Computed values

1. L12 FePd3 [Pm-3m], +4.5% biaxial strain in the (110) plane, other dimensions held: HSE06 (remark: without LO-TO splitting) highest Γ-point phonon frequency 199 1/cm
2. theta-Al2O3: PET-OMat-S (machine-learned potential) V/N 9.6 Å³/atom; vs observed: volume = 9.37 Å³/atom (diffraction)
3. perovskite KZnF3 [Pm-3m], +3% biaxial strain in the (001) plane: evGW0@PBEsol computed energy gap 8.11 eV
4. Zr3AlC [Pm-3m]: PBEsol V/N 18.0 Å³/atom
5. VFeSb [P6_3/mmc]: HSE12 (remark: doubtful) V/N 18.0 Å³/atom
6. ordered In0.2Ga0.8P [R3m], +2% axial strain along [0001] at fixed cross-section: PBEsol (remark: doubtful) static dielectric constant ε_0 13.5
7. LuCu2O4 [I4_1/a]: r2SCAN D(E) averaged from about 0.4 eV below to about 0.4 eV above E_F 0.242 states/eV per atom, spin polarisation of the electronic states near the Fermi level 90.34 %, maximum phonon frequency at Γ (simulation cell) 653.3 1/cm, highest spin magnetic moment among all atomic sites 0.343 μB
8. Mn3GaC [Pm-3m]: HSE06 computed energy gap 0.00 eV
9. Fe6MnPdB4 [Amm2]: r2SCAN D(E) averaged from about 0.4 eV below to about 0.4 eV above E_F 0.483 states/eV per atom, spin polarisation of the electronic states near the Fermi level -38.53 %, maximum phonon frequency at Γ (simulation cell) 537.5 1/cm, highest spin magnetic moment among all atomic sites 2.767 μB, enthalpy of mixing ΔH_mix from the Fmm2 end members Fe3MnB2 and Fe3PdB2 0.535 meV/atom
10. Li2SrSnTe3Se [Cm]: HSE06 (remark: doubtful: it includes the strain energy of another functional's geometry) enthalpy of mixing ΔH_mix from the I-42m end members Li2SrSnSe4 and Li2SrSnTe4 7.978 meV/atom
11. RhPt2Cd [C2/m]: PBEsol+DMFT largest persistent d-electron local moment in the paramagnet 0.144 μB, largest instantaneous d-shell moment m_inst 1.254 μB, quasiparticle mass enhancement factor m*/m_b 1.121
12. HfAgCu4 [F-43m]: r2SCAN V/N 13.7 Å³/atom
13. Sc4Au3In [R-3m]: r2SCAN lattice parameter a 4.840 angstrom, cell length c 23.75 angstrom, mass density 9.155 g/cm3, average nearest-neighbor distance 2.885 angstrom, min. Sc–1NN distance 2.825 angstrom, longest Sc bond length in the first coordination shell 3.598 angstrom
14. TiPdCu2 [Pmmn]: MACE-MPA-0 (machine-learned potential) ΔH_f -0.31 eV atom⁻¹
15. ZnPt2In [Pmm2]: HSE06 (remark: without LO-TO splitting) highest Γ-point phonon frequency 190 1/cm
16. Cd2Ge2P3Sb [C2]: HSE06 CBM effective mass 0.09 m0
17. In5Ga2As7 [R3m]: PBEsol V/N 26.6 Å³/atom
18. Ru3Pt [Pm-3m], at the lattice parameters of Fe3Pt: MS-B86bl computed energy gap 0.00 eV
19. Ga5PAs4 [I-4]: r2SCAN CBM effective mass 0.07 m0
20. CaAgBi [F-43m]: PBEsol longitudinal wave velocity of the polycrystalline aggregate 3.392 km/s, S-wave velocity of the polycrystalline material 1.851 km/s, Debye temperature from elastic constants 205.2 K; vs observed: CaAgBi (P63mc): Debye temperature = 185 K (single crystal, calorimetric, low-temperature Cp/T fit with T^3 and T^5 terms)
21. RuGe2 [C2/m], +1% axial strain along [100] at fixed cross-section: r2SCAN average nearest-neighbor distance 2.502 angstrom, min. Ge–1NN distance 2.429 angstrom, longest Ge bond length in the first coordination shell 3.354 angstrom
22. Ge2Si [Fm-3m]: rev-vdW-DF2 ΔH_f 0.43 eV atom⁻¹
23. Sc4C2SbP [P-6m2]: PET-OMat-S (machine-learned potential) bulk elastic modulus 101 GPa
24. CaSnSe2 [R-3m]: BEEF-vdW bulk elastic modulus 45 GPa